Simulation summary

Co₄NbTi (space group F4̄3m) by DFT (LDA) => magnetic moment 0.0 Bohr magnetons per atom
ordered Hf₀.₇₅Ti₀.₂₅N (space group C2/m), +1.5% (010) biaxial strain, out-of-plane dimension fixed by DFT-PBEsol => density of electronic states g(E) within roughly 0.2 eV on either side of the Fermi level 0.382 states/eV per atom
ordered KLi₄Ta₀.₅Nb₀.₅O₅ (space group P1), (010) plane strained biaxially by +1.6% by DFT-r2SCAN (remark: doubtful) => electron effective mass 5.09 mₑ
Pt3Ge (space group Fm-3m), at 15 GPa by WC => density of electronic states g(E) within roughly 0.2 eV on either side of the Fermi level 0.551 states/eV per atom, mean carrier speed at the Fermi energy 6.582 10⁵ m/s
orthorhombic germanium monosulfide (space group Pnma) by DFT-PBEsol (remark: doubtful: it includes the strain energy of another functional's geometry) => formation energy per atom -0.3 eV atom⁻¹ [experiment: formation enthalpy -69 kJ/mol (298 K)]
L12 Ag₃In by LAK (remark: doubtful) => density of electronic states g(E) within roughly 0.2 eV on either side of the Fermi level 0.316 states/eV per atom
Co₂NiRu (space group P4/mmm), external pressure of 6 GPa by DFT-PBE => density of electronic states g(E) within roughly 0.2 eV on either side of the Fermi level 1.583 states/eV per atom, spin polarization near the Fermi level -8.42 %, max. atomic spin moment m_s 1.735 Bohr magnetons
HfO₆Zr₂ (space group P3̄m1), external pressure of 8 GPa by GW (G0W0@PBE) => calculated direct gap E_g,dir 5.188 eV
cubic BaFeO3 (space group Pm-3m) by DFT-PBE => density of electronic states g(E) within roughly 0.2 eV on either side of the Fermi level 0.222 states/eV per atom, spin polarization near the Fermi level -4.50 %, max. atomic spin moment m_s 3.017 Bohr magnetons
wurtzite indium arsenide by DFT-r2SCAN => G_Hill 28.67 GPa, Hill Young's modulus E_H 73.94 GPa, elastic stiffness coefficient c11 100.6 GPa, elastic stiffness coefficient c12 42.97 GPa, elastic stiffness coefficient c13 30.74 GPa [experiment: InAs (F-43m): shear modulus 29.5 GPa (isotropic average of measured elastic constants), Young's modulus 74 GPa]
Ta2Al3 (space group P4/m) by PET-OMat-S (machine-learned potential) => G_Hill 77.92 GPa, Hill Young's modulus E_H 197.3 GPa, elastic stiffness coefficient c11 241.6 GPa, elastic stiffness coefficient c12 91.18 GPa, elastic stiffness coefficient c13 99.92 GPa, elastic stiffness coefficient c33 202.1 GPa
Ni₂S₂Tl (space group I4/mmm) by DFT-PBE => ρλ along the c-axis 28.33 10⁻¹⁶ Ω m²
α-lithium aluminate (space group R3̄m), +0.5% strain applied along the [0001] axis by DFT-PBEsol => lattice parameter a 2.802 Å, c lattice constant 14.26 Å, ρ_calc 3.386 g/cc, average nearest-neighbour interatomic distance 1.964 Å, smallest first-neighbour distance of oxygen 1.915 Å, largest O–ligand distance in the first coordination shell 2.108 Å [experiment: unstrained LiAlO2 (α, R-3m): a = 2.799, c = 14.18 Å, density 3.4 g/cm³ (theoretical density)]
Nb4CN2 (space group I4/mmm) by vdW-DF-cx => density of electronic states g(E) within roughly 0.2 eV on either side of the Fermi level 0.473 states/eV per atom
bismuth dioxide (space group P4₂/mnm), [001] axis strained by +3.6%, remaining dimensions unchanged by PET-OMat-S (machine-learned potential) => elastic strain energy 15.09 meV atom⁻¹, uniaxial stress σ (positive in tension) 8.062 GPa
Be₄La₂O₁₀ScY (space group P1), [001] axis strained by -3%, remaining dimensions unchanged by PET-OMat-S (machine-learned potential) => elastic strain energy 4.957 meV atom⁻¹, uniaxial stress σ (positive in tension) -4.704 GPa
N₂SrZn₂ (space group P2/m), -1.6% strain applied along the [100] axis by PET-MAD-S 1.6 (machine-learned potential) => cell volume per atom 15 Å³/atom
C₃PbSi₂ (space group Imm2) by PET-MAD-S 1.6+D3(BJ) (machine-learned potential) (remark: without LO-TO splitting) => highest optical phonon frequency at Γ 864 1/cm
bismuth manganite (space group P4mm) by DFT (LDA) (remark: doubtful: it includes the strain energy of another functional's geometry) => energy relative to the R3m phase 13.80 meV atom⁻¹
Cs2Pt (space group P63/mmc) by PBEsol0 => calculated direct gap E_g,dir 3.291 eV
As₂MgO₆ (space group P4₂/mnm) by DFT-PBEsol => elastic stiffness coefficient c13 120.6 GPa, elastic stiffness coefficient c33 461.7 GPa, elastic stiffness coefficient c44 122.3 GPa, ν_VRH 0.266
Hf3Ti3PtAl2 (space group Amm2) by DFT-PBE => density of states at the Fermi energy 0.953 states/eV per atom
aluminum nitride, isolated sheet by rSCAN (remark: doubtful; without LO-TO splitting) => highest optical phonon frequency at Γ 892 1/cm
Bi₄Cd₂GaTa (space group Pmm2) by rev-vdW-DF2 (remark: doubtful: the pseudopotential, basis or grid may have caused an error; without LO-TO splitting) => highest optical phonon frequency at Γ 158 1/cm